Calculated properties

According to r²SCAN, Al3NP2 (space group P3m1) has a K0 of 108 GPa.
At the PET-OMAD-S (machine-learned potential) level, Cd2Hg2BeTe5 (space group No. 160) shows a K0 of 43 GPa.
At the MACE-MPA-0 (machine-learned potential) level, Au2Ba3O6 (space group No. 139) shows a K0 of 80 GPa.
At the LDA level, ZrN (space group No. 225) (on the lattice of InN) shows a K0 of 224 GPa. Experimentally, unstrained ZrN (Fm-3m) has a bulk modulus of 248 GPa.
According to GFN1-xTB (tight binding), In2Ga4AlP7 (space group Imm2) has a K0 of 71 GPa.
At the PET-OMat-S (machine-learned potential) level, B2 NiAl (space group Pm-3m) shows a K0 of 158 GPa. Experiment gives it a bulk modulus of 166 GPa.
According to PET-OMat-S (machine-learned potential), AlGaTl4Sb6 (space group No. 6) has a K0 of 35 GPa.
According to PBE, Al4P3As (space group No. 38) has a K0 of 79 GPa.